Calculated properties

- ordered HgS0.5Te0.5 [P-4m2], As on the S site, under -0.5% of biaxial strain in the (001) plane, 1 in 8: SCAN (remark: doubtful: it includes the strain energy of another functional's geometry) substitution energy 0.73 eV
- ordered TaAs0.5P0.5 [Imm2]: PET-OMat-S (machine-learned potential) shear modulus (Hill average) 105.1 GPa, Young's modulus (Hill average) 266.2 GPa
- SnSe2 (tin diselenide) [Fd-3m], (001)-oriented surface, 5.5 Å film: PBEsol+D3(BJ) ionization potential 5.26 eV
- ordered GaP0.5As0.5 [P3m1], Ge on the Ga site (site 4 of 6), 1 in 18: HSEsol calculated gap between filled and empty levels 0.000 eV
- SnPbO2 [P4mm]: PET-OMat-S+D3(BJ) (machine-learned potential) shear modulus (Hill average) 25.26 GPa, Young's modulus (Hill average) 61.83 GPa
- K2SnO3 (potassium stannate) [Pnma], neutral vacancy on the Sn sublattice, 24-atom cell: DFT-LDA net spin moment of the cell 2 μB, largest spin moment on one atom 0.433 μB
- In4GaAs2Bi3 [I-4m2], (100)-oriented surface, 4.6 Å film: GGA-PBE ionization potential 4.26 eV
- Li2TaNbO6 [R3], neutral Li-on-Ta antisite, 40-atom cell, from the pure elements: PET-OMat-S (machine-learned potential) formation energy 12.22 eV
- In3AsSb2 [Imm2], neutral vacancy on the Sb sublattice (site 2 of 2), under -0.75% of biaxial strain in the (100) plane ({110} on the underlying cubic axes), 30-atom cell, from the pure elements: GGA-PBEsol (remark: doubtful) formation energy 2.00 eV
- lime (calcium oxide), (001)-oriented surface, 11.9 Å film: HSE06@PBE electron affinity 0.99 eV [experiment: CaO (Fm-3m): electron affinity 0.8 eV (approximate)]
- zinc-blende indium arsenide: PBE+D3 (remark: doubtful) longitudinal speed of sound in a polycrystal 3.905 km/s, transverse speed of sound in a polycrystal 2.090 km/s, elastic Debye temperature 225.1 K [experiment: longitudinal speed of sound 4.35 km/s, transverse speed of sound 2.35 km/s, Debye temperature 249 K (sphalerite, 0 K)]
- Al7P3SbAs3 [P1]: GGA-PBE formation energy -0.49 eV/atom
- In4TeSeS2 [P3m1]: r²SCAN+D3(BJ)-ATM volume 29.6 Å³/atom
- rhombohedral lanthanum aluminate [R-3c], Cd on the Al site, 1 in 8: GGA-PBE net spin moment of the cell 1 μB, largest spin moment on one atom 0.117 μB
- Na2TaNbO6 [C2], neutral Nb self-interstitial, 30-atom cell: r2SCAN meta-GGA net spin moment of the cell 1 μB, largest spin moment on one atom 0.693 μB
- ordered GaP0.25As0.75 [Amm2], Si on the As site (site 1 of 2), under -1.5% of biaxial strain in the (001) plane, 1 in 12: GGA-PBEsol calculated widest gap near the Fermi level 0.598 eV, calculated gap between filled and empty levels 0.000 eV [experiment: GaP0.25As0.75 (alloy, F-43m): band gap 1.72 eV (film, photoluminescence)]